{"formula": "cubic barium titanate", "xc": "PBE", "volume [A^3/atom]": 13.1, "lab value": "volume 13.61 Å³/atom (diffraction)"}
{"formula": "rhombohedral ordered Si₀.₅Sn₀.₅", "sg": "R3m", "xc": "PBEsol", "DOS near E_F (about ±0.2 eV) [states/eV per atom]": 0.134}
{"formula": "tetragonal Ti₂Ag", "sg": "I4/mmm", "case": "at 1.5 GPa", "xc": "PET-OMat-S (machine-learned potential)", "wavenumber of the lowest-lying optical phonon at the Brillouin zone centre (negative if imaginary) [cm^-1]": 129.7}
{"formula": "monoclinic AlB₃N₃P", "sg": "Cm", "case": "-0.5% uniaxial strain along [001]", "xc": "LDA", "volume [A^3/atom]": 8.3}
{"formula": "trigonal Si₂SbAsTe₅", "sg": "P3m1", "xc": "optB88-vdW", "volume [A^3/atom]": 29.6}
{"formula": "Cs2NiO2", "sg": "I4/mmm", "case": "on the lattice of Rb2NiO2", "xc": "LAK", "maximum atom-resolved spin moment [μB]": 1.310}
{"formula": "tetragonal ordered Mn₃In₀.₅Ga₀.₅C", "sg": "P4/mmm", "xc": "PBE", "magnetic moment [μB/atom]": 0.97}
{"formula": "monoclinic RuCoNi", "sg": "Cm", "xc": "SevenNet-0 (machine-learned potential)", "G_Hill [GPa]": 59.73, "Young's modulus E in the Hill approximation [GPa]": 164.7, "isotropic Poisson ratio (VRH)": 0.379, "longitudinal sound speed in the polycrystalline material [km s⁻¹]": 5.505, "isotropic aggregate V_S [km s⁻¹]": 2.429, "Debye temperature from elastic constants [K]": 356.9}
{"formula": "PbHgTe2", "sg": "R-3m", "case": "at 1 GPa", "xc": "LDA", "DOS near E_F (about ±0.2 eV) [states/eV per atom]": 0.350, "mean magnitude of the group velocity on the Fermi surface [10⁵ m/s]": 8.191}
{"formula": "trigonal K₂PtC₂", "sg": "P3̄m1", "xc": "r²SCAN", "enthalpy of formation [eV/atom]": -0.23}
{"formula": "tetragonal Eu₂SnTiO₆", "sg": "P4/mmm", "xc": "PBEsol", "enthalpy of formation [eV/atom]": -2.76}
{"formula": "hexagonal PtSn", "xc": "CHGNet 0.3.0 (machine-learned potential)", "remark": "doubtful: it relaxed to a cell whose proportions differ from the given one's by over 8%", "volume [A^3/atom]": 20.7, "lab value": "volume 19.81 Å³/atom (diffraction)"}
{"formula": "tetragonal SnMgO₂", "sg": "P4mm", "case": "at 3 GPa", "xc": "HSE06@PBE", "calculated energy gap [eV]": 1.79}
{"formula": "tetragonal aluminum (Al)", "sg": "I4₁/amd", "xc": "LDA", "resistivity–mean free path product in the basal plane [10⁻¹⁶ Ω m²]": 5.098, "ρλ along the c-axis [10⁻¹⁶ Ω m²]": 4.288}
{"formula": "SbNbO4", "sg": "Cmmm", "xc": "HSEsol", "calculated energy gap [eV]": 1.11, "lab value": "SbNbO4 (Pna21): band gap 3.1 eV (powder, diffuse reflectance)"}
{"formula": "tetragonal ordered W₀.₂Mo₀.₈", "sg": "I4/m", "case": "+1.5% biaxial strain in the (100) plane, other dimensions held", "xc": "LDA", "mean nearest-neighbour distance [Å]": 2.713, "smallest first-neighbour distance of molybdenum [Å]": 2.711, "distance from molybdenum to the furthest atom in its first coordination sphere [Å]": 2.736}